First-principles data

- trigonal Y$_{3}$GaN$_{4}$ (space group P3m1, trigonal), pressurized to 4 GPa: GGA-PBE (remark: doubtful) static dielectric constant κ 15
- monoclinic silicon dioxide (space group C2/c, monoclinic), biaxially strained by -1.5% in the (001) plane: Vashishta (force field) volume per atom 14 Å³/atom [experimental value: unstrained SiO2 (C2/c): volume = 17.22 Å³/atom (diffraction)]
- MnP-type platinum silicide, biaxially strained by +2% in the (100) plane: GGA-PBEsol near-Fermi-level density of states (DOS, window half-width ≈ 0.2 eV) 0.239 states/eV per atom, E$_{strained}$ − E$_{unstrained}$ 10.93 meV atom⁻¹, average in-plane normal stress (+ tensile, − compressive) 5.984 GPa
- tetragonal Ca$_{2}$HfZrO$_{6}$ (space group P4/mmm, tetragonal): GGA-PBEsol conduction-band effective mass 0.50 m0
- tetragonal BaMn$_{2}$Bi$_{2}$ (space group I4/mmm, tetragonal), at the lattice parameters of BaMn$_{2}$Sb$_{2}$: SCAN calculated bandgap energy 0.0 eV
- CoAgCu2 (space group R3m): SevenNet-l3i5 (machine-learned potential) E$_{f}$ 0.2 eV/atom
- cubic InCu (space group Pm$\bar{3}$m, cubic): PET-OMat-S (machine-learned potential) c$_{11}$ 53.92 GPa, c$_{12}$ 74.48 GPa, c$_{44}$ -0.52 GPa
- NbMoS2Se2 (space group P3m1): GFN1-xTB (tight binding) (remark: doubtful: it relaxed to a cell whose proportions differ from the given one's by over 8%; without LO-TO splitting) top zone-centre optical mode 361 cm⁻¹